* trigonal Cd6S5Se [P3m1, trigonal]: HSEsol theoretical largest spacing between adjacent energy levels near the Fermi level 1.731 eV, theoretical electronic gap between occupied and empty levels 1.731 eV
* CuAu-type LiBi(110) surface, thickness t = 7.1 Å: optB86b-vdW (remark: doubtful: it includes the strain energy of another functional's geometry) surface energy γ 0.55 J/m^2
* WSeTe, sheet: rSCAN (remark: doubtful) ionization potential 5.57 eV
* rhombohedral ReSTe [R3m, rhombohedral], two-dimensional structure, 4-layer-thick film: rev-vdW-DF2 cleavage energy 0.55 J/m^2
* orthorhombic CoNiGe2(010) surface [Pmc21, orthorhombic], thickness t = 17.6 Å: r2SCAN meta-GGA electronic DOS in a window of about ±0.2 eV centered on the Fermi energy 0.337 states/eV per atom
* 3R-MoS2 [R3m, rhombohedral], two-dimensional structure, 1 layer thick: DFT-LDA theoretical E_g 1.78 eV
* 2H-SnS2 [P-3m1, trigonal], two-dimensional structure, 3-layer-thick film: r2SCAN+D3(BJ) direction-averaged hole mass m_h (harmonic mean) 0.660 m₀
* monoclinic SnSi5C6 [Cm, monoclinic]: DFT (PBE) theoretical largest spacing between adjacent energy levels near the Fermi level 1.983 eV, theoretical electronic gap between occupied and empty levels 1.983 eV
* Co2ICl3, two-dimensional structure: PET-OMat-S (machine-learned potential) E_mix (reference: CoCl2 and CoI2 sheets of the same type) 21.86 meV per atom
* thortveitite-type In2Si2O7(110) surface, thickness t = 10.4 Å: DFT-LDA CBM depth below vacuum 5.45 eV
* orthorhombic Cd2ZnSeTe2(010) surface [Imm2, orthorhombic], thickness t = 8.8 Å: r2SCAN meta-GGA theoretical E_g 1.55 eV
* orthorhombic TaReS2Te2 [Imm2, orthorhombic]: MACE-MPA-0 (machine-learned potential) Hill shear modulus 24.29 GPa, VRH-averaged elastic modulus E 64.81 GPa, Poisson's ratio from the Hill-averaged bulk and shear moduli 0.334, longitudinal wave velocity of the polycrystalline aggregate 3.454 km/s, isotropic aggregate V_S 1.725 km/s, Debye temperature derived from elastic moduli 201.8 K
* tetragonal Ta5As4(110) surface [I4/m, tetragonal], thickness t = 13.8 Å: DFT (PBEsol) theoretical E_g 0.00 eV
* MnFeNi2 [P4mm]: DFT (PBE) length of lattice vector a 2.467 Å, c lattice constant 7.232 Å, ρ 8.611 g cm⁻³, mean NN distance 2.466 Å, closest atom–atom distance 2.465 Å
* Ba2BiTaO6 [C2/m]: r2SCAN meta-GGA length of lattice vector a 10.47 Å, unit-cell parameter b 6.050 Å, c lattice constant 6.115 Å, ρ 7.992 g cm⁻³, mean NN distance 2.173 Å, angle β between the conventional lattice vectors a and c 125.3 degrees
* monoclinic KNaAg2Se2 [Cm, monoclinic]: PBE+D3 electron effective mass 0.20 m₀
* monoclinic MgSc2GeO6(010) surface [P21/c, monoclinic], thickness t = 5.3 Å: HSE06 hybrid DFT theoretical minimum direct band gap 4.866 eV
* trigonal NiZnGa2(10-10) surface [P-3m1, trigonal], thickness t = 6.7 Å: DFT (PBEsol) E_vac − E_F 4.25 eV
* chalcopyrite BeSiAs2 [I-42d, tetragonal]: r2SCAN meta-GGA mean atomic volume 19.0 Å^3/atom
* 2H-TaS2, two-dimensional structure, 2-layer-thick film: DFT-LDA E_vac − E_F 6.07 eV [lab value: TaS2 (P63/mmc): work function 5.6 eV]
* monoclinic AgP2SbSe6 [C2, monoclinic], two-dimensional structure, 2-layer-thick film: r2SCAN+rVV10 CBM depth below vacuum 4.12 eV
* trigonal WMoAl10 [P312, trigonal], point defect V_Al^{0} (site 5 of 5), 36-atom host supercell, chemical potentials taken from the elemental phases: DFT (PBE) formation energy E_f 1.90 eV
* tetragonal SrSnN2 [P4/nmm, tetragonal], point defect Bi_Sn, 1 of 8 replaced: DFT (PBEsol) theoretical electronic gap between occupied and empty levels 0.000 eV
* In2AlN3 [P3m1], Si substituting for Al, 1 in 4: vdW-DF-C09 (remark: doubtful: it includes the strain energy of another functional's geometry) substitution energy 1.53 eV